DFT results

crystal, symmetry, case, theory, remark, result, experiment
FeCdMg14Si8O32, P-1, -, r2SCAN+U, -, bulk modulus B 131 GPa, -
BiLuO4 (211), P4/nbm, -, r2SCAN, -, surface energy σ 1.2 J m-2, -
TaLa2NaO6 (011), P2_1/c, -, "DD-RSH-CAM, as a correction to r2SCAN+rVV10", about 1.7 eV more on a face of like energy, depth of the valence band maximum below the vacuum level from DD-RSH-CAM 5.99 eV; DD-RSH-CAM electron affinity -0.99 eV, -
Ga2SbTe3, Immm, (010) surface, RPBE, -, electron work function 4.5 eV, -
Au5Pd6Zr (132), Cmmm, -, r2SCAN, -, surface energy σ 1.3 J m-2, -
AgBa6Na23, Fm-3m, -, r2SCAN, -, minimum anti-site pair energy 0.65 eV, -
Sc2CaTe4, C2/m, -, r2SCAN+rVV10, -, bulk modulus B 39 GPa, -
InCuY, P-62m, -, r2SCAN, -, mass density 7.07 g/cm³; energy relative to competing phases -38 meV per atom; cohesive energy 3.98 eV per atom; electronic density of states at the Fermi level N(EF) 0.37 per eV per atom, -
Ti5ZrN6 (10-1), C2/m, -, r2SCAN, -, electron work function 2.6 eV, -
europium, Cmme, -, r2SCAN, -, bulk modulus B 15 GPa, Eu (Im-3m): bulk modulus = 8.3 GPa
ZnLi4Si, P6/mmm, -, r2SCAN, -, mean atomic volume 14 A^3/atom, -
Mg2CdS3, Fdd2, -, HSE06, -, calculated Eg^dir 3.63 eV; calculated band gap with SOC 3.61 eV, -
anglesite (lead sulfate), Pnma, -, r2SCAN+rVV10, -, net spin moment 0.0 Bohr magnetons per atom, -
Pd3NiCaO8, R-3m, -, r2SCAN, -, formation energy from the elements -1.1 eV per atom, -
MgRh2Si, Fm-3m, (331) surface, r2SCAN, -, electron work function 4.1 eV, -
Ti23Zn12GeO60, Cm, -, r2SCAN, -, mass density 3.83 g/cm³; energy relative to competing phases 121 meV per atom; cohesive energy 5.87 eV per atom, -
Sn7MnO16, Immm, -, r2SCANh, -, maximum on-site magnetic moment 2.65 μB; magnetisation μ0M 0.00 T; E(lowest non-FM order) − E(FM) -1 meV per magnetic atom, -
Sc15PdZn8O32, C2/m, -, HSE06, the magnetic order is undecided, net spin moment 0.0 Bohr magnetons per atom, -
TiGe, P213, -, r2SCAN, -, mean atomic volume 16 A^3/atom, -
body-centered cubic molybdenum (110), -, -, RPBE, -, hydrogen adsorption energy calculated with the RPBE functional -0.61 eV; sulfur adsorption energy calculated with the RPBE functional -2.673 eV; ΔE_H* − ΔE_S* (RPBE) 2.07 eV, -
In2ZnCu2S5, C222_1, -, r2SCAN, -, mean atomic volume 21 A^3/atom, -
fluorite-type PtSn2, Fm-3m, -, LDA, -, formation energy from the elements -0.5 eV per atom, -
rock-salt magnesium selenide, -, In_Mg defect, "the study of a defect (r2SCAN, against HSE06's band edges, with one trapped carrier's self-interaction removed)", -, ΔEf of the defect at midgap under optimal growth conditions for its formation 0.38 eV, -
Ga11Fe4Mn9, Cmmm, -, r2SCAN, the magnetic order is undecided, maximum on-site magnetic moment 3.83 μB; magnetisation μ0M 0.13 T; abs((N_↑ − N_↓)/(N_↑ + N_↓)) at EF 3 %; E(lowest non-FM order) − E(FM) -14 meV per magnetic atom, -
ordered CdSiAs1.5P0.5 (11-1), C2, -, r2SCAN+rVV10, -, surface energy σ 0.8 J m-2, -
L12 Ni3Ge, -, Ne_i defect, r2SCAN, with the framework broken, interstitial neon binding energy -8.04 eV, -
Zr4In3C6, P63/mmc, -, HSE06, -, calculated E_gap 0.0 eV, -
antiperovskite Ca3SbN, -, -, "derived from HSE06, and from the study of doping limits (r2SCAN, against HSE06's band edges)", -, doping-limit window width 2.44 eV, -
Sc5SbTe5, C2/m, -, r2SCAN+rVV10, -, mass density 5.50 g/cm³; energy relative to competing phases 25 meV per atom; cohesive energy 4.68 eV per atom; electronic density of states at the Fermi level N(EF) 0.41 per eV per atom, -
La2Pt6Al, P-3m1, -, r2SCAN, -, formation energy from the elements -1.1 eV per atom, -
Pd5Sr (30-31), P6/mmm, -, LDA, -, electron work function 4.5 eV, -
hexagonal RbMgF3, P63/mmc, -, "a hybrid's calculation of manganese's light (HSE06 ΔSCF on r2SCAN+U's structure, scaled to measurement)", -, photon energy of Mn(II) emission 2.198 eV, -